titanium monosulfide (P-6m2), (11-20) face, film thickness 8.1 Å by PBEsol → electronic density of states near the Fermi level (within about 0.2 eV) 0.928 states/eV per atom
InGaN$_2$ (R3m), neutral indium vacancy, supercell of 28 atoms by HSEsol → calculated maximum gap around the Fermi energy 0.867 eV, calculated occupied-unoccupied gap 0.867 eV, net μ$_{spin}$ per cell 3 μB, largest on-site spin moment 0.655 μB; vs lab value: In0.5Ga0.5N (alloy, wurtzite, P63mc): band gap 1.75 eV (film, 295 K, optical absorption)
indium (I4/mmm), (001) face, film thickness 4.6 Å by PW91 (remark: doubtful) → electronic density of states near the Fermi level (within about 0.2 eV) 0.819 states/eV per atom
InGaMgO$_4$ (R3m) by PBE → length of lattice vector a 3.384 angstrom, lattice parameter c 25.58 angstrom, crystal density 5.359 g/cm^3, nearest-neighbor distance averaged over all atoms 2.010 angstrom, average distance between Ga and its 5 nearest neighbours 1.960 angstrom
Hf$_2$TeSe$_3$ (P-3m1), niobium on the hafnium site (next to 4 Se and 2 Te), Nb doping level: 8.33% by rev-vdW-DF2 (remark: doubtful) → electronic density of states near the Fermi level (within about 0.4 eV) 0.211 states/eV per atom
YSeH (P-6m2), antimony on the selenium site, 1-in-8 replacement by PBEsol (remark: doubtful: the moment doesn't fit the electron count, so bands are partly filled on this k-mesh) → net μ$_{spin}$ per cell 0.772 μB, largest on-site spin moment 0.495 μB
rubidium aluminate (Pna2$_1$) by PBE+D3(BJ) → calculated direct band gap 3.870 eV
alpha-cristobalite silica by PBEsol → formation energy -2.9 eV atom⁻¹; vs lab value: formation enthalpy -3.135 eV/atom (α-cristobalite, 298 K)
BiSbSeTe$_2$ (R3m) by PBE+D3(BJ) → C$_{33}$ 48.30 GPa, C$_{44}$ 31.91 GPa, Poisson's ratio (Voigt–Reuss–Hill average) 0.240
YScInN$_3$ (Imm2), (010) face, film thickness 9.5 Å by PBE → nearest-neighbor distance averaged over all atoms 2.276 angstrom, geometric slab thickness excluding atomic radii 7.130 angstrom, shortest interatomic distance 2.194 angstrom
Si$_2$GeSn (P3m1), antimony on the tin site (site 2 of 2), 1-in-8 replacement by PBE → substitution energy 0.5 eV
titanium nitride, (001) face, film thickness 19.1 Å by rev-vdW-DF2 → electronic density of states near the Fermi level (within about 0.2 eV) 0.417 states/eV per atom